Computed values

WMoS2Te2 (P3m1), at 4 GPa; rev-vdW-DF2; lattice constant a: 3.304 Å; lattice constant c: 12.72 Å; density: 8.275 g/cm³; mean distance to the nearest neighbour: 2.516 Å; shortest distance from W to its first shell of neighbours: 2.423 Å; longest distance from W to its first shell of neighbours: 2.710 Å
monoclinic AlGa₃PSb₃ (Cm), sheared by +2.4% between the [100] and [010] axes; PBE; energy relative to the unstrained cell: 1.280 meV/atom; shear stress: 0.619 GPa
WC-type TaN; PBEsol; volume: 10.6 Å³ per atom; vs lab value: volume 10.78 Å³/atom (diffraction)
orthorhombic ScB₅P₆ (Amm2), constrained to the AlB₅P₆ lattice; PBE+D3(BJ); density of states within about 0.4 eV of the Fermi level: 0.173 states/eV per atom
monoclinic W₃Nb₂Ta (Pm); PBEsol; density of states within about 0.4 eV of the Fermi level: 0.677 states/eV per atom
Fe3Pt2 (P4/mmm); PBE; magnetic moment: 1.84 μB per atom
monoclinic CuF₂, [001] axis strained uniaxially by -4.5%; PBE (remark: not the ground state; doubtful); mean transverse strain: 1.888 %
CrBr₃, 2D sheet, under an in-plane biaxial strain of +0.5%; WC; electron affinity: 4.85 eV
trigonal SnCdCu₂O₄ (P3̄m1); PBEsol (remark: doubtful); magnetic moment: 0.08 μB per atom
orthorhombic NbZrSi₄ (F222); PBE; density: 5.255 g/cm³; mean distance to the nearest neighbour: 2.610 Å; lattice constant a: 4.973 Å; lattice constant b: 8.530 Å; lattice constant c: 8.832 Å; mean distance from the Nb site to its 10 nearest neighbours: 2.781 Å
monoclinic Ga₂AlInS₆ (Cm), [010] axis strained uniaxially by +0.75%; HSE06@PBE; computed band gap: 2.49 eV
Nb2WVO8 (Cmm2), -1.5% biaxial strain in the (001) plane; LAK; magnetic moment: 0.24 μB per atom
monoclinic GaIn₃N₄ (Cm), ε_biax = +2.4% in the (001) plane, all other strains zero; CHGNet 0.3.0 (machine-learned potential); energy relative to the unstrained cell: 11.92 meV/atom; mean in-plane stress, positive in tension: 5.082 GPa
rhombohedral MgSiN₂ (R3m), +3% biaxial strain parallel to (0001); LDA; energy relative to the unstrained cell: 22.47 meV/atom; mean in-plane stress, positive in tension: 10.63 GPa
MgO (Fm-3m), +1.5% uniaxial strain along [111]; PBE; volume: 9.7 Å³ per atom; vs lab value: unstrained MgO (Fm-3m): volume 9.34 Å³/atom (296 K, diffraction)
orthorhombic CuAl (Pmmn), +2.4% biaxial strain parallel to (010); EAM (force field) (remark: doubtful: it relaxed to a cell whose proportions differ from the given one's by over 8%); lowest optical phonon at the zone centre (negative if imaginary): 104.7 cm⁻¹